First-principles data

At the SevenNet-l3i5 (machine-learned potential) level, Co2Mn3O8 in P6_3mc (remark: not the ground state) shows a volume of 11 Å³/atom. Experiment gives Co2Mn3O8 (Pmn21) a volume of 10.16 Å³/atom (diffraction). According to r2SCAN, NaLiZnGeSe4 in Pc has a calculated band gap of 2.2 eV. At the LDA level, ordered Zn0.25Cd0.75Te in P3m1 shows a formation energy of -0.3 eV/atom. According to LAK, Ag3VTe4 in P-43m has a calculated smallest direct gap of 0.840 eV. At the r2SCAN level, ordered Mg0.75Hg0.25O in C2/m shows a hole mass (harmonic mean over directions) of 1.229 m_e. At the PBEsol level, Sr2In2O5 in I-42m shows a formation energy of -2.1 eV/atom. At the MACE-MPA-0+D3(BJ) (machine-learned potential) level, BaZn2Pb3S6 in C2/m shows a volume of 25 Å³/atom. At the rVV10 level, MgZnPb2Br8 in C2/m shows a volume of 31 Å³/atom.